Simulation summary

trigonal Ga4N3As in P3m1 was studied in N12, where its density of states within about 0.2 eV of the Fermi level equals 0.135 states/eV per atom. Within MS2, tetragonal Au2AlCaBa in I-4m2 (remark: doubtful: it includes the strain energy of another functional's geometry) is found to have a formation energy of -0.51 eV per atom. Within DFT-LDA, tetragonal Al4NAs2Sb in I-4 is found to have a calculated band gap of 0.00 eV. Within DFT-LDA, monoclinic In6Sb3Te2Se in C2/m (remark: doubtful: it includes the strain energy of another functional's geometry) is found to have a formation energy of -0.19 eV per atom. Within HSEsol, monoclinic NbLa2KO6 in C2/m (+2% biaxial strain in the (001) plane) is found to have a calculated smallest direct gap of 5.264 eV, an energy relative to the unstrained cell of 7.779 meV/atom and a mean in-plane stress, positive in tension of 3.924 GPa. Within hybrid DFT (HSE06), tetragonal SnCd4S5 in I4/mmm is found to have a density of states within about 0.2 eV of the Fermi level of 0.063 states/eV per atom. trigonal PtPd3S8 in P-3m1 was studied in rVV10, where its density of states within about 0.4 eV of the Fermi level equals 0.325 states/eV per atom, its highest zone-centre vibration of the computed cell equals 316.8 cm⁻¹ and its energy of mixing from PdS2 and PtS2 in the P-3m1 structure equals 1.666 meV/atom. orthorhombic TaZr3CN3 in Amm2 was studied in DFT (r2SCAN), where its density equals 8.879 g/cm³, its mean distance to the nearest neighbour equals 2.236 Å, its lattice constant a equals 3.225 Å, its lattice constant b equals 6.463 Å, its lattice constant c equals 9.129 Å and its mean distance from the Ta site to its 6 nearest neighbours equals 2.238 Å. CaBiO2Cl in P21/m was studied in DFT (r2SCAN), where its lattice constant a equals 6.432 Å, its lattice constant b equals 4.106 Å, its lattice constant c equals 7.759 Å, its density equals 5.308 g/cm³, its mean distance to the nearest neighbour equals 2.296 Å and its β of the conventional cell equals 104.9 °. As measured, it has a = 7.731, b = 4.123, c = 6.398 Å (X-ray and neutron powder diffraction, on the paper's own axes). Within WC, tetragonal Al5Ta in P4/mmm is found to have a volume of 16.3 Å³ per atom. hexagonal Ba3BSbO3 in P63/mmc (on the lattice of Sr3BSbO3) was studied in hybrid DFT (HSE06), where its calculated smallest direct gap equals 2.257 eV. Within DFT (PBEsol), tetragonal AgCs5Cl4 in I4/mmm (+1.6% uniaxial strain along [001], other dimensions held) is found to have a calculated band gap of 1.38 eV.